Calculated properties

RPBE gives Ta₂S₅ in Pbam (remark: doubtful: it includes the strain energy of another functional's geometry) an energy relative to the C2/m phase of 25.43 meV per atom.
GFN1-xTB (tight binding) predicts that a sheet of WSSe (+0.8% biaxial strain in its plane) has an E_strained − E_unstrained of 1.577 meV per atom and a mean in-plane stress (σ_xx + σ_yy)/2 (negative in compression) of 1.013 N/m.
DFT-PBEsol gives Cu3TeS3Cl in R3m (+2% biaxial strain in the (0001) plane) a CBM effective mass of 0.33 m_0.
DFT-PBE predicts that HfSiO4 in Cmmm (+0.75% uniaxial strain along [001]) has a distance from Hf to its farthest first-shell neighbor of 2.106 Å and a mean strain normal to the load axis of -0.220 %.
DFT-PBE predicts that ScInO₃ in R3̄c has a directional harmonic mean hole mass ⟨1/m_h*⟩⁻¹ of 0.776 m_0.
DFT-PBEsol predicts that Ba₂PbSnO₆ in Fm3̄m has a mass per unit volume of 7.786 g/cc, an average nearest-neighbour interatomic distance of 2.248 Å, a unit-cell parameter a of 8.407 Å and an average distance from the Sn site to its 6 nearest neighbors of 2.055 Å.
DFT-PBEsol predicts that Ta3N5 in Cmcm (-2% biaxial strain in the (001) plane) has a CBM effective mass of 0.35 m_0.
Experiment gives Cd0.5Zn0.5S0.5Se0.5 (wurtzite, P63mc) a band gap of 2.45 eV (film, 300 K, optical transmission). GW (G0W0 from PBEsol) gives CdZnSSe in Pmm2 a calculated E_gap of 1.55 eV.